Simulation summary

* UOs$_{2}$ (space group #194): r²SCAN volume 17.7 Å³/atom; vs experimental value: UOs2 (Fd-3m): volume = 17.68 Å³/atom (diffraction)
* C$_{4}$H$_{6}$O$_{4}$ (space group #14): r2SCAN+rVV10 volume 8.1 Å³/atom; vs experimental value: volume = 8.82 Å³/atom (260 K, diffraction)
* Ti$_{2}$Pt$_{2}$GaBi (space group #122): r²SCAN volume 19.4 Å³/atom
* TaNbRh$_{2}$Sn$_{2}$ (space group #6): r²SCAN volume 19.5 Å³/atom
* Y6CuBr10 (space group P-1): r2SCAN+rVV10 volume 29.9 Å³/atom
* SrSmCuSe$_{3}$ (space group #63): r2SCAN+rVV10 volume 24.8 Å³/atom
* Sr$_{3}$Pd$_{2}$As$_{4}$ (space group #12): r²SCAN volume 23.9 Å³/atom
* Sr$_{2}$OBr$_{2}$ (space group #72): r2SCAN+rVV10 volume 26.9 Å³/atom
* Nb$_{3}$Mn$_{8}$In (space group #8): r²SCAN volume 15.0 Å³/atom
* Ba$_{2}$AgZn$_{3}$Bi$_{4}$ (space group #115): r2SCAN+rVV10 volume 28.3 Å³/atom
* BaNiRhGe$_{2}$ (space group #119): r²SCAN volume 20.9 Å³/atom
* Tl$_{3}$Bi$_{3}$VS$_{8}$ (space group #166): r2SCAN+rVV10 volume 26.5 Å³/atom
* Ca$_{5}$InSi$_{2}$ (space group #140): r²SCAN volume 29.0 Å³/atom
* W$_{2}$CuAl$_{5}$ (space group #123): r²SCAN volume 14.5 Å³/atom
* CuFe$_{2}$(PO$_{4}$)$_{3}$ (space group #15): r2SCAN+U volume 12.0 Å³/atom
* Rb$_{2}$HfS$_{4}$ (space group #61): r2SCAN+rVV10 volume 27.3 Å³/atom
* Ca$_{4}$Pt$_{3}$Au (space group #25): r²SCAN volume 23.3 Å³/atom
* LaMgPt2Al2 (space group P-3m1): r²SCAN volume 19.8 Å³/atom
* CoNi$_{2}$ (space group #12): r²SCAN volume 10.7 Å³/atom
* C$_{13}$H$_{12}$N$_{4}$O$_{2}$ (space group #2): r2SCAN+rVV10 volume 9.2 Å³/atom
* Zr3O (space group P6322): r²SCAN volume 18.0 Å³/atom; vs experimental value: Zr3O (R-3c): volume = 17.83 Å³/atom (diffraction)
* Fe2Rh3 (space group I4/mmm): r²SCAN volume 13.7 Å³/atom
* Rb4Ac3BiS8 (space group R-3m): r2SCAN+rVV10 volume 31.4 Å³/atom
* ScMgNi$_{10}$ (space group #47): r²SCAN volume 12.5 Å³/atom